First-principles data

We ran DFT-HSE06 on Sc$_4$Sr$_3$O$_9$ (R3) and found that its magnetic moment per atom is 0.00 μ_B/atom.
We ran DFT-r2SCAN on HgLi$_2$GeSe$_4$ (I$\bar{4}$2m) and found that its volume per atom is 24.6 Å³ per atom.
When Ti$_7$Ga$_2$O$_6$ (C2/m) is calculated with DFT-r2SCAN, the magnetic moment per atom is 0.00 μ_B/atom.
We ran DFT-HSE06 on ScIn3S6 (R3) and found that its calculated direct band gap is 2.51 eV.
We ran r²SCAN+U on V$_2$Sc$_4$O$_9$ (P$\bar{3}$c1) and found that its maximum local moment m$_{max}$ is 1.52 μB, its μ_0M_s is 0.00 T and its ferromagnetic stabilization energy relative to the lowest competing magnetic order is -7 meV per magnetic atom.
We ran DFT-r2SCAN on BiPdY (P6$_3$/mmc) (spin-unpolarized) and found that its calculated band-gap energy is 0.00 eV. In experiments on BiPdY (F-43m), the band gap is 0.1 eV (4.6 K, scanning tunnelling spectroscopy).
When Li4(OH)3Br (P21/m) is calculated with DFT-r2SCAN, the bulk modulus K is 22 GPa.
When BiTlNa$_2$ (Fm$\bar{3}$m) is calculated with G0W0 from HSE06 with spin-orbit coupling, the signed inversion gap at the G0W0 level (negative when bands are inverted) is -0.08 eV and the energy margin of the topological classification (G0W0) is 0.05 eV.
When CoSeO3·H2O (P2_1/c) is calculated with r²SCAN+U+rVV10, the shear modulus is 24 GPa and the Young's modulus E is 58 GPa.
When lammerite-β (Cu$_3$As$_2$O$_8$) is calculated with r²SCAN+U, the calculated band-gap energy is 2.26 eV.
We ran DFT-r2SCAN on a (0 0 1)-oriented AgCu$_3$ surface (P4/nmm) and found that its surface energy per unit area is 0.98 J/m².
We ran DFT-r2SCAN on a (1 1 0)-oriented Co$_{24}$Fe$_5$ surface (I$\bar{4}$3m) and found that its work function φ is 4.60 eV.